When Y2AgAl3 [Cm] is calculated with PBEsol, the formation energy per atom is -0.49 eV per atom. We ran r²SCAN on CdAlSbSe [R3m] and found that its κL along a at 300 K (BTE, r2SCAN) is 9.24 W/mK, its r2SCAN lattice thermal conductivity κL in the b direction at 300 K from the phonon Boltzmann equation is 9.24 W/mK, its c-axis lattice thermal conductivity at 300 K from the Boltzmann transport equation with r2SCAN is 7.64 W/mK, its Λ at κ_cum/κL = 0.5 (r2SCAN phonon BTE, 300 K) is 75.7 nm, its average LTC at 300 K excluding isotope scattering, from r2SCAN Boltzmann transport calculations is 8.89 W/mK and its Γ_4ph/Γ_total of heat-carrying phonons at 300 K (r2SCAN, BTE) is 17.5 %. When FeTiTaO6 [P4_2nm] is calculated with r2SCAN+U, the K0 is 227 GPa. When Bi4TeS5 [C2/m] is calculated with HSE06 with spin-orbit coupling, the signed inversion gap at the HSE06 level (positive if normal, negative if inverted) is 0.30 eV, the Eg (HSE06+SOC) is 0.30 eV and the topologically nontrivial band gap calculated with HSE06 is 0.00 eV. We ran HSE06 on Mg2HgN2 [I4/mmm] and found that its calculated band gap is 0.29 eV. When Zr2TiRh3 [Immm] is calculated with r²SCAN, the ρph(300 K) along the best-conducting direction (r2SCAN, SOC-corrected where applicable) is 11.54 μΩ-cm. When Zn4TeSe3 [R3m] is calculated with r²SCAN, the K0 is 60 GPa. When Mg2Al2Se4S [P3m1] (carriers: holes) is calculated with a thermal average over PBEsol's bands (fitted to HSE06's, with spin-orbit coupling), the hole conductivity effective mass (HSE06 bands) is 0.895 m_0. We ran r²SCAN on CsHoZnTe3 [Cmcm] and found that its formation energy per atom is -1.31 eV per atom. When trivanadium heptoxide [C2/c] is calculated with r2SCAN+U (remark: the magnetic order is undecided), the largest site-resolved magnetic moment is 0.71 μB, the magnetization is 0.10 T and the energy of the lowest non-ferromagnetic order relative to the ferromagnetic state is 0.0 meV per magnetic atom. When silver orthosilicate [P4_2/n] is calculated with G0W0 with spin-orbit coupling, the calculated band gap is 2.01 eV. We ran HSE06 with spin-orbit coupling where it matters, over all directions on SmAgO2 [R-3m] (remark: without spin-orbit coupling) and found that its average electron effective mass is 0.61 m_0. We ran r2SCAN+rVV10 on a (112)-oriented surface of Na7Cd5 [C2/m] and found that its vacuum work function is 2.73 eV. When HfTiSb [I4/mmm] is calculated with Meep, on r2SCAN, the wire-grid polarisation extinction ratio for 365 nm light is 26.1 dB and the wire grid polarizer transmission (365 nm) is 65 %. We ran PBEsol on KBaGa [P-3m1] and found that its cell volume per atom is 47.1 Å3/atom. When Sc7Pt2Te2 [Imm2] is calculated with r2SCAN+rVV10, the shear modulus is 39 GPa and the E is 101 GPa. When zircon-type scandium orthophosphate is calculated with BSE on r2SCAN, the O K-edge linear dichroism is 1.25 Mb and the energy of the first O K-edge peak below the conduction band minimum (BSE) is 1.1 eV. When a (110)-oriented surface of spinel CuInSnS4 [Imma] is calculated with r2SCAN+rVV10, the IP is 5.70 eV. When lithium nickelate [C2/m] is calculated with r²SCAN (remark: only rough, in a semimetal), the second-highest principal plasma energy divided by the highest is 0.84. When MoNi2Rh [Pmm2] is calculated with r²SCAN, the shear modulus is 97 GPa and the E is 260 GPa. When Hg3BeS4 [I-42m] is calculated with DD-RSH-CAM with spin-orbit coupling, the calculated band gap is 1.60 eV. When Sc3NbPd12 [Im-3m] is calculated with r²SCAN, the density ρ is 10.05 g/cm3, the ΔE vs. competing phases is -11 meV/atom, the cohesive energy per atom is 5.02 eV per atom and the D(EF) is 0.21 per eV per atom. We ran HSE06 on Cu3POSe3 [Cm] and found that its calculated minimum vertical gap between the valence and conduction bands is 1.74 eV, its density ρ is 5.09 g/cm3 and its ΔE vs. competing phases is 95 meV/atom. When a (121)-oriented surface of perovskite SrIrO3 [Pnma] is calculated with r²SCAN, the γ_surf is 1.30 J/m2. We ran r²SCAN on KPt2Ge2 [C2/c] and found that its K0 is 85 GPa. When LaPt2Ge2 [P2_1/c] is calculated with r²SCAN, the minimum Grüneisen parameter of zone-center modes above 50 cm⁻¹ is 0.69, the mode Grüneisen parameter of the highest-frequency zone-center phonon is 1.91, the dω/dP of the highest-frequency Γ-point mode is 3.26 cm⁻¹ per GPa, the highest zone-centre vibrational wavenumber excluding the longitudinal-optical (LO) shift is 232 cm-1, the pressure coefficient of the highest-frequency Raman mode is 3.26 cm⁻¹ per GPa and the bulk modulus from hydrostatic compression is 136 GPa. We ran r²SCAN on Mg2Cd3Se5 [I-4m2] and found that its lattice thermal conductivity along the most conductive direction at 300 K (BTE, r2SCAN) is 6.06 W/mK. We ran r²SCAN on Ba3Sc2O6 [I4/mmm] and found that its lattice thermal conductivity along the most conductive direction at 300 K (BTE, r2SCAN) is 5.04 W/mK. We ran r²SCAN on Th2Ge [I4/mcm] and found that its K0 is 83 GPa. Experiment gives CuAlSe2 (I-42d) a volume of 21.54 Å³/atom (diffraction). We ran r²SCAN on chalcopyrite copper aluminium diselenide and found that its cell volume per atom is 21.6 Å3/atom. We ran r²SCAN on Pb3Cu6ZnFe2S12 [I-4] (remark: without scattering by electrons or spins; metallic, and in good metals electrons carry most of the heat; the lattice part leaves out scattering by electrons, so may be too high) and found that its κL along a at 300 K (BTE, r2SCAN) is 2.77 W/mK, its r2SCAN lattice thermal conductivity κL in the b direction at 300 K from the phonon Boltzmann equation is 2.77 W/mK, its c-axis lattice thermal conductivity at 300 K from the Boltzmann transport equation with r2SCAN is 1.82 W/mK, its average LTC at 300 K excluding isotope scattering, from r2SCAN Boltzmann transport calculations is 2.46 W/mK and its lattice thermal conductivity along the most conductive direction at 300 K (BTE, r2SCAN) is 2.77 W/mK. We ran Boltzmann equation in r2SCAN on SrLa2WO7 [P2_1/c] and found that its relative coherence contribution to the lattice thermal conductivity at 300 K (BTE, r2SCAN) is 22.66 %, its κL,max/κL,min (r2SCAN, 300 K) is 1.36, its lowest directional κL at 300 K (r2SCAN) is 1.91 W/mK, its mean relative phonon linewidth at 300 K (r2SCAN) is 3.1 % and its direction-averaged lattice contribution to the thermal conductivity at 300 K from Boltzmann transport theory at the r2SCAN level is 2.18 W/mK.